Calculated properties

Task: estimate the HSE06@PBE result for Ga5 In1 N6 (space group Cm) (-1.5% biaxial strain in the (001) plane, other dimensions held).
Answer: calculated band-gap energy 2.65 eV

Task: estimate the MACE-MPA-0 (machine-learned potential) result for ordered In0.6Ga0.4N (space group R-3m).
Answer: polycrystalline shear modulus in the Voigt-Reuss-Hill approximation 88.46 GPa, VRH Young's modulus 227.9 GPa, C11 307.9 GPa, C12 133.7 GPa, C13 96.75 GPa and C33 346.1 GPa

Task: estimate the DFT-PBEsol result for Cu1 K1 N2 Ti1 (space group P-4m2).
Answer: ρ_calc 3.837 g cm⁻³, average nearest-neighbor distance ⟨dNN⟩ 2.160 angstrom, a 3.550 angstrom, cell length c 6.133 angstrom and mean distance between the potassium site and the 10 closest atoms 3.142 angstrom

Q: What does PET-MAD-S 1.6 (machine-learned potential) give for Hf2 N4 Ti1 Zr1 (space group Cmmm) (at 8 GPa)?
A: The volume is 10.9 Å³/atom.

Task: estimate the DFT (r2SCAN) result for B33 ZrNi.
Answer: electronic DOS in a window of about ±0.2 eV centered on the Fermi energy 0.564 states/eV per atom and average band velocity magnitude at EF 3.512 10⁵ m/s

Task: estimate the PBE+D3(BJ) result for Ga3 In1 S1 Se3 (space group P3m1) (+4.5% uniaxial strain along [1-100]).
Answer: calculated band-gap energy 0.24 eV

Q: What does MS2 give for Al1 Ga1 In2 O6 (space group Cm)?
A: The hole effective mass mh* harmonically averaged over directions is 2.052 m_e.

Task: estimate the revPBE result for FeGeSi (space group Fmmm) (+3% biaxial strain in the (001) plane).
Answer: magnetization M 0.00 μB/atom

Task: estimate the r²SCANh result for I1 P1 Zn2 (space group P3m1).
Answer: calculated band-gap energy 1.79 eV

Q: What does DFT-PBE give for Ag3NbS4 (space group P-43m)?
A: The calculated band-gap energy is 1.69 eV.

Task: estimate the r²SCAN+D3(BJ) result for Al1 Ga5 N6 (space group P-6m2).
Answer: calculated band-gap energy 1.87 eV

Q: What does WC give for magnesium metasilicate (MgSiO3) (space group R32)?
A: The me* is 0.37 m_e.

Q: What does DFT-PBEsol give for B2 tin monotelluride?
A: The electronic DOS in a window of about ±0.2 eV centered on the Fermi energy is 0.647 states/eV per atom, the average band velocity magnitude at EF is 8.308 10⁵ m/s, the polycrystalline shear modulus in the Voigt-Reuss-Hill approximation is 12.53 GPa, the VRH Young's modulus is 34.75 GPa, the energy relative to the rock-salt phase is 198.0 meV atom⁻¹ and the Hill-averaged Poisson ratio is 0.387.
Experiment gives SnTe (Fm-3m) a shear modulus of 20.8 GPa (isotropic average of measured elastic constants), a Young's modulus of 51.2 GPa (ultrasonic pulse echo) and a Poisson's ratio of 0.267 (isotropic average of measured elastic constants).

Q: What does DFT-PBEsol give for Ag2 Nb1 (space group I4/mmm) (at 9 GPa)?
A: The electronic DOS in a window of about ±0.2 eV centered on the Fermi energy is 0.639 states/eV per atom and the average band velocity magnitude at EF is 6.018 10⁵ m/s.

Task: estimate the DFT (r2SCAN) result for kappa-Fe3AlC (space group Pm-3m) (-0.75% biaxial strain in the (110) plane).
Answer: magnetization M 0.90 μB/atom

Task: estimate the DFT (r2SCAN) result for O4 V1 W1 (space group Cmmm) (spins ferromagnetic).
Answer: electronic DOS in a window of about ±0.4 eV centered on the Fermi energy 0.329 states/eV per atom, spin polarization P close to the Fermi level 70.28 % and max. atomic spin moment ms 1.464 μB

Task: estimate the DFT (LDA) result for In4 S1 Se1 Te2 (space group P3m1).
Answer: formation enthalpy -0.41 eV atom⁻¹

Q: What does DFT-PBE give for Ba2 O6 Ti1 Zr1 (space group I4mm) (on the lattice of Pb2ZrTiO6)?
A: The average nearest-neighbor distance ⟨dNN⟩ is 2.127 angstrom and the mean distance between the barium site and the 4 closest atoms is 2.839 angstrom.

Q: What does HSE06@PBE give for K2NiF4-type calcium orthosilicate (+2% biaxial strain in the (110) plane)?
A: The calculated band-gap energy is 6.34 eV.

Task: estimate the PET-MAD-S 1.6 (machine-learned potential) result for Ir1 O6 W1 (space group P4/mmm).
Answer: bulk modulus K 224 GPa

Q: What does DFT (r2SCAN) give for In2 Ni3 Sb2 (space group C2/m)?
A: The a is 12.37 angstrom, the length of lattice vector b is 4.104 angstrom, the cell length c is 5.080 angstrom, the ρ_calc is 8.542 g cm⁻³, the average nearest-neighbor distance ⟨dNN⟩ is 2.556 angstrom and the conventional-cell β is 101.8 °.

Task: estimate the rev-vdW-DF2 result for carborundum (SiC) (space group P-6m2) (started as WC type).
Answer: electronic DOS in a window of about ±0.2 eV centered on the Fermi energy 0.295 states/eV per atom, average band velocity magnitude at EF 10.55 10⁵ m/s and total energy with respect to the P-6m2 structure 790.6 meV atom⁻¹

Q: What does rev-vdW-DF2 give for Al1 Ga1 In1 P3 (space group Cm) (+0.8% biaxial strain in the (100) plane)?
A: The hole effective mass mh* harmonically averaged over directions is 0.234 m_e.

Q: What does DFT (LDA) give for ordered Ge0.125Si0.875 (space group P-43m) (-2.25% biaxial strain in the (001) plane) (remark: without LO-TO splitting)?
A: The highest phonon wavenumber at q = 0 (without LO–TO splitting) is 518 cm^-1.